Calculated properties

* GaGe2SbTe5 (P3m1), +2% biaxial strain in the (0001) plane: rev-vdW-DF2 atomic volume 28.7 A^3/atom
* ordered Sn0.3Si0.7 (R3m): PBEsol atomic volume 24.0 A^3/atom
* sederholmite (nickel(II) selenide): PET-OMat-S (machine-learned potential) atomic volume 15.4 A^3/atom; vs lab value: volume 15.51 Å³/atom (diffraction)
* AlGaInP3 (P3m1): PET-OMat-S (machine-learned potential) atomic volume 22.6 A^3/atom